{"formula": "Bi3RuTi2O9", "sg": "C2/m", "xc": "DFT-PBEsol", "near-Fermi-level density of states (DOS, window half-width ≈ 0.4 eV) [states/eV per atom]": 0.351}
{"formula": "Ag8Li", "sg": "P-3m1", "case": "-0.75% strain applied along the [0001] axis", "xc": "DFT-PBEsol", "near-Fermi-level density of states (DOS, window half-width ≈ 0.2 eV) [states/eV per atom]": 0.270, "E(ε) − E(0) [meV/atom]": 0.372, "uniaxial stress (+ tensile, − compressive) [GPa]": -0.955}
{"formula": "ZrMnIr", "sg": "Imma", "case": "(001) plane strained biaxially by +1.5%", "xc": "MACE-MPA-0 (machine-learned potential)", "E(ε) − E(0) [meV/atom]": 5.841, "average in-plane normal stress (+ tensile, − compressive) [GPa]": 3.807}
{"formula": "ordered Ge0.6Sn0.4Se", "sg": "I4/mmm", "xc": "DFT-PBEsol", "mean atomic volume [Å3/atom]": 24}
{"formula": "Sc3Ga", "sg": "Immm", "xc": "rMS-RPBEl", "near-Fermi-level density of states (DOS, window half-width ≈ 0.2 eV) [states/eV per atom]": 0.896, "Fermi-surface average of vF [10⁵ m/s]": 2.762, "structural energy difference relative to the P63/mmc form [meV/atom]": -31.39}
{"formula": "Ni2FeTaO6", "sg": "R3", "xc": "PET-OMat-S (machine-learned potential)", "lowest zone-center optical phonon frequency (negative if imaginary) [cm⁻¹]": 146.1}
{"formula": "Tl2LiMnH6", "sg": "P-3m1", "xc": "DFT-PBEsol", "magnetic moment [Bohr magnetons per atom]": 0.2}
{"formula": "C3H5N9", "sg": "P-1", "case": "-3% biaxial strain in the (001) plane", "xc": "HSE06+D3", "calculated smallest valence-to-conduction band gap at the same k-point [eV]": 4.794, "E(ε) − E(0) [meV/atom]": 3.433, "average in-plane normal stress (+ tensile, − compressive) [GPa]": -1.636}
{"formula": "MnPt5", "sg": "Cmmm", "xc": "MACE-MPA-0 (machine-learned potential)", "lowest zone-center optical phonon frequency (negative if imaginary) [cm⁻¹]": 85.61}
{"formula": "K2MgCoH6", "sg": "P-3m1", "xc": "DFT-r2SCAN", "elastic tensor component C33 [GPa]": 116.9, "elastic tensor component C44 [GPa]": 10.89, "Voigt-Reuss-Hill Poisson ratio ν_VRH": 0.218, "longitudinal wave velocity of the polycrystalline aggregate [km s⁻¹]": 4.752, "S-wave velocity of the polycrystalline material [km s⁻¹]": 2.854, "Debye temperature ΘD from the average sound velocity [K]": 390.9}
{"formula": "Sn2GeTe3", "sg": "C2/c", "xc": "DFT-r2SCAN", "ρ_calc [g/cm3]": 6.298, "mean nearest-neighbour (NN) spacing [Å]": 3.060, "lattice constant a [Å]": 7.669, "b-axis lattice constant [Å]": 13.23, "c [Å]": 7.632, "conventional unit-cell parameter β [deg]": 109.4}
{"formula": "Zn6S5Se", "sg": "P31m", "xc": "vdW-DF-cx", "remark": "doubtful: it includes the strain energy of another functional's geometry", "formation energy [eV per atom]": -0.9}
{"formula": "TaVCo6", "sg": "Pmm2", "xc": "MACE-MPA-0 (machine-learned potential)", "polycrystalline shear modulus in the Voigt-Reuss-Hill approximation [GPa]": 85.61, "E_VRH [GPa]": 226.7, "Voigt-Reuss-Hill Poisson ratio ν_VRH": 0.324, "longitudinal wave velocity of the polycrystalline aggregate [km s⁻¹]": 5.629, "S-wave velocity of the polycrystalline material [km s⁻¹]": 2.871, "Debye temperature ΘD from the average sound velocity [K]": 421.9}
{"formula": "Cu3CS4", "sg": "I-42m", "case": "+0.5% strain applied along the [001] axis", "xc": "DFT-r2SCAN", "lattice constant a [Å]": 5.016, "c [Å]": 9.764, "ρ_calc [g/cm3]": 4.473, "mean nearest-neighbour (NN) spacing [Å]": 2.013, "shortest bond length from S to its first coordination sphere [Å]": 1.861, "maximum first-shell S–neighbour separation r_max [Å]": 1.861}
{"formula": "InSb", "sg": "Cmcm", "case": "+1.5% shear strain between [010] and [100]", "xc": "DFT-PBEsol", "remark": "doubtful", "E(ε) − E(0) [meV/atom]": 0.581}
{"formula": "Ti2ZnGa", "sg": "P4/mmm", "case": "+1.2% biaxial strain in the (001) plane", "xc": "WC", "calculated band-gap energy [eV]": 0.0}
{"formula": "RuPd3", "sg": "Pm-3m", "xc": "LAK", "near-Fermi-level density of states (DOS, window half-width ≈ 0.2 eV) [states/eV per atom]": 1.557}
{"formula": "CaLaRh4Ge4", "sg": "P4/mmm", "xc": "HSEsol", "near-Fermi-level density of states (DOS, window half-width ≈ 0.2 eV) [states/eV per atom]": 0.295}
{"formula": "Cd2Zn4STe2Se3", "sg": "Cm", "case": "(001) plane strained biaxially by -2%", "xc": "PET-MAD-S 1.6 (machine-learned potential)", "mean atomic volume [Å3/atom]": 25}
{"formula": "Cu3AsS3Se", "sg": "Cm", "xc": "MACE-MPA-0 (machine-learned potential)", "lowest zone-center optical phonon frequency (negative if imaginary) [cm⁻¹]": 72.83}
{"formula": "Cd2Ti2SnO8", "sg": "C2/m", "xc": "DFT-PBEsol", "formation energy [eV per atom]": -2.2}
{"formula": "C6H6N4O2", "sg": "P-1", "case": "at 4 GPa", "observed": "C6H6N4O2 (P-1) at ambient pressure: volume = 9.31 Å³/atom (153 K, diffraction)", "xc": "HSE06+D3", "mean atomic volume [Å3/atom]": 8}
{"formula": "Zr3Pd2PtIn3", "sg": "P-62m", "xc": "r²SCAN+rVV10", "near-Fermi-level density of states (DOS, window half-width ≈ 0.2 eV) [states/eV per atom]": 0.376}
{"formula": "Hf2CrZn", "sg": "P4/mmm", "case": "fixed Ti2CrZn cell", "xc": "DFT-HSE06", "elastic tensor component C44 [GPa]": -371.4}